DFT results

RPBE run on VSSe, freestanding sheet finished: DOS near EF (about ±0.4 eV) = 0.567 states/eV per atom, DOS spin polarization near EF = 15.89 %, maximum site-projected spin moment = 0.786 μB
r²SCAN+D3(BJ) run on In6Te3Se2S, freestanding sheet (remark: doubtful: it includes the strain energy of another functional's geometry) finished: mixing energy relative to isostructural In2TeSe and In2TeS sheets = -1.502 meV per atom
vdW-DF-C09 run on Co, thin film exposing the (0001) face, around 14 angstroms thick, outermost cobalt swapped out for silver finished: net spin moment = 1.11 μB/atom
HSE06 run on rock salt BaTe (110) surface (Fm-3m), 14.7 Å thick layer finished: theoretical lowest direct band-gap energy E_dir = 2.107 eV
r²SCAN run on GeSi3C3Sn (Pm) finished: E_form = 0.23 eV/atom
LDA run on Hf2TiS6 (C2/m), freestanding sheet, 2 ML finished: IP = 6.28 eV
PBE run on In4AlP5 (I-4), (100) surface, 13.9 Å film finished: IP = 4.38 eV
PBEsol run on W2MoSi6 (001) surface (Fmmm), 13.6 Å thick layer finished: WF = 4.40 eV
PBEsol run on CoFe (010) surface (Cmmm), 6.0 Å thick layer finished: average nearest-neighbor distance ⟨dNN⟩ = 2.382 angstrom, separation of the film's two opposite outermost atomic planes = 4.021 angstrom, minimum interatomic distance = 2.350 angstrom
LDA run on AlGaP2 (Pmmn), (001) surface, 7.2 Å film (remark: doubtful) finished: DOS near EF (about ±0.2 eV) = 0.260 states/eV per atom
PBEsol run on hcp Re (P63/mmc), (11-20) surface, 8.3 Å film finished: WF = 4.01 eV [measured: work function 5.08 eV (single crystal, (11-20) face, clean surface, field emission)]
PBEsol run on TaNbC2 (110) surface (P4/mmm), 8.9 Å thick layer finished: DOS near EF (about ±0.2 eV) = 0.385 states/eV per atom
PBE run on Pb4SnS5 (11-20) surface (R-3m), 6.3 Å thick layer (remark: doubtful: the gap is so narrow that the bands may be crossed or inverted) finished: theoretical bandgap energy = 0.13 eV [measured: bulk Pb0.8Sn0.2S (alloy, Pnma): band gap 1.22 eV (295 K, diffuse reflectance)]
revTPSS run on Fe2Cu4PtNi (Amm2) finished: net spin moment = 0.87 μB/atom
HSE06@PBE run on Al5PAs4 (Cm), (010) surface, 6.0 Å film finished: IP = 5.82 eV
HSE06 run on LiNbO3 (C2/m), Co substituting for Li, 1 of 6 replaced (remark: doubtful) finished: theoretical maximum gap around the Fermi energy = 1.308 eV [measured: LiNbO3 (R3c): optical gap 3.72 eV (single crystal, undoped)]